[GGA-PBEsol] palladium(111) surface, film thickness 17.9 Å: work function = 5.4 eV; vs lab value: work function = 5.9 eV ((111) face)
[TPSS] trigonal In2GaAlN4(11-20) surface (P3m1), film thickness 6.7 Å (remark: doubtful: it includes the strain energy of another functional's geometry): γ_surf = 1.3 J/m²
[r²SCAN] trigonal In2GaP3 (P3m1), In_Ga[0] defect (site 2 of 2), vs. pure elements, 36 atoms/cell: defect formation energy = 0.1 eV
[GGA-PBEsol] NaCl-type silver chloride(110) surface, film thickness 15.4 Å: EA = 4.7 eV; vs lab value: AgCl (Fm-3m): electron affinity = 3 eV
[PBE0@PBE] monoclinic In4AlP2As3(100) surface (C2), film thickness 18.7 Å: valence band maximum below the vacuum level = 5.0 eV
[GGA-PBE] HfZrGe2O8 (I-4), N substituting for O (site 1 of 2), 1 in 16: calculated maximum bandgap in the neighbourhood of the Fermi energy = 2.337 eV, calculated energy separation between the highest filled and lowest empty states = 1.099 eV
[r²SCAN] monoclinic SnSb2Te4 (C2/m) (remark: doubtful: the cells may differ in a second way, such as a distortion that only some of them made, so their differences needn't come from the stated change): cell length a = 7.713 Å, unit-cell parameter b = 4.302 Å, lattice constant c = 13.74 Å, ρ_calc = 6.479 g/cc, mean nearest-neighbor separation = 2.961 Å, average distance between Sn and its 6 nearest neighbours = 3.081 Å; vs lab value: SnSb2Te4 (trigonal, R-3m): density = 6.493 g/cm³ (calculated from lattice parameters)
[GGA-PBEsol] rhombohedral SnGeTe2 (R3m): cell length a = 4.296 Å, lattice constant c = 42.90 Å, ρ_calc = 6.491 g/cc, mean nearest-neighbor separation = 2.960 Å, shortest interatomic contact = 2.890 Å
[GGA-PBEsol] ZrN, (10-10) film, about 11 Å thick, with C for the outermost N (remark: doubtful): density of electronic states g(E) within roughly 0.2 eV on either side of the Fermi level = 0.427 states/eV per atom
[GGA-PBEsol] rhombohedral InGa3As4 (R3m), F_i[0] defect, periodic cell with 32 atoms: largest displacement magnitude among host-lattice atoms = 0.288 Å
[PET-OMat-S+D3(BJ) (machine-learned potential)] triclinic CdHg3Zn2Te6 (P1), Hg_Zn[0] defect (site 2 of 2), vs. pure elements, 24 atoms/cell: defect formation energy = 0.6 eV
[SevenNet-0 (machine-learned potential)] orthorhombic PdNiGeSi(110) surface (Pmm2), film thickness 4.6 Å: γ_surf = 0.5 J/m²
[LDA (VWN)] tetragonal Pb2SnSe3(100) surface (I4/mmm), film thickness 8.6 Å: calculated minimum direct energy gap = 0.890 eV; vs lab value: Pb2SnSe3 (alloy, Fm-3m): band gap = 0.1 eV (film, doped, 2 K, infrared Landau-level magneto-spectroscopy)
[r²SCAN] monoclinic ZrTiSe4 (P2/m), 2D form, 1L (remark: doubtful): density of electronic states g(E) within roughly 0.2 eV on either side of the Fermi level = 0.112 states/eV per atom
[r²SCAN] full-Heusler TiFe2Sn(110) surface, film thickness 4.2 Å (remark: doubtful): work function = 4.2 eV
[MS2] hexagonal Ga2SeS (P-6m2), F_i[0] defect, periodic cell with 32 atoms (remark: doubtful): M_tot per cell = 0.222 Bohr magnetons, highest spin moment of any atom = 0.025 Bohr magnetons
[DFT-LDA] tetragonal NbRu2Al(110) surface (P4/mmm), film thickness 6.6 Å (remark: doubtful: it includes the strain energy of another functional's geometry): γ_surf = 2.7 J/m²
[PET-OMAD-S+D3(BJ) (machine-learned potential)] CdI2-type magnesium iodide: V/N = 31 A^3/atom; vs lab value: volume = 34.18 Å³/atom (150 K, diffraction)
[r2SCAN+SOC] rhombohedral TlGaTeS (R3m), 2D form, 2-layer stack: calculated band gap = 0.0 eV
[r2SCAN+rVV10] cubic CsTlSnCl6 (F-43m): average electron effective mass = 0.49 mₑ
[SevenNet-l3i5+D3(BJ) (machine-learned potential)] hexagonal bismuth tellurochloride (P63mc): formation enthalpy = -0.6 eV atom⁻¹; vs lab value: formation enthalpy = -165.2 kJ/mol (298 K, from decomposition vapour pressure data)
[HSEsol] PbTe, (010) film, about 8 Å thick, with Se for the outermost Te: calculated band gap = 0.9 eV
[GGA-PBEsol] ZnCoBr4, 2D form: work function = 5.8 eV
[GGA-PBE] 4H-silver(0001) surface (P63/mmc), film thickness 12.1 Å: mean nearest-neighbor separation = 2.919 Å, film thickness measured between the outermost atomic centers = 9.647 Å, shortest interatomic contact = 2.919 Å